Calculated properties

2H-GaSb by B3LYP (remark: doubtful: the run may have ended in a false, metastable or unconverged electronic or spin state) → calculated bandgap 0.35 eV; vs experiment: GaSb (P63mc): band gap 0.84 eV (nanostructure, monochromated valence EELS onset)
B2 In1 N3 in #8, +4.5% shear deformation between [100] and [010] by PBE → calculated bandgap 2.32 eV
Sn in #221, at 2 GPa by optB86b-vdW → calculated bandgap 0.00 eV; vs experiment: Sn (α, Fd-3m) at ambient pressure: band gap 0.0 eV (300 K)
Be1 Se2 Zn1 in #156 by TASK → calculated bandgap 3.86 eV
Pd1 Rb2 Te2 in #71, under biaxial strain of -1.5% in the (001) plane by LDA → calculated bandgap 0.51 eV
ordered ScGa0.5Al0.5O3 in #187, under biaxial strain of -3% in the (0001) plane by PBEsol → calculated bandgap 3.39 eV
SnCdSe2 in P3m1 by HSE06 → calculated bandgap 1.21 eV
ordered PbSe0.5Te0.5 in #115 by PBE → calculated bandgap 0.31 eV; vs experiment: PbSe0.5Te0.5 (alloy, Fm-3m): band gap 0.3 eV (300 K, optical gap)
CaHfPd4P4 in C2/m, +1% uniaxial strain along [010] by PBE → calculated bandgap 0.00 eV
ordered Zn2Sn0.5Si0.5O4 in #82 by HSE06@PBE → calculated bandgap 3.60 eV
ordered BaZr0.5Hf0.5O3 in #123, initial space group P4/mmm by SCAN → calculated bandgap 3.73 eV
ordered W0.5Mo0.5O2 in #187 by LDA → calculated bandgap 0.38 eV
Br4 Zr1 in #13, at the lattice parameters of ZrCl4 by HSE06@PBE → calculated bandgap 3.57 eV
ordered InSe0.5S0.5 in #164 by PBE → calculated bandgap 0.56 eV
B1 Be2 F2 O3 Rb1 in #155, biaxially strained by -3.6% in the (0001) plane, cell otherwise fixed by PBEsol → calculated bandgap 6.09 eV; vs experiment: unstrained B1 Be2 F2 O3 Rb1 (R32): optical gap 8.18 eV (UV absorption edge)
ordered Hf0.5Zr0.5Se2 in #166 by LAK → calculated bandgap 0.00 eV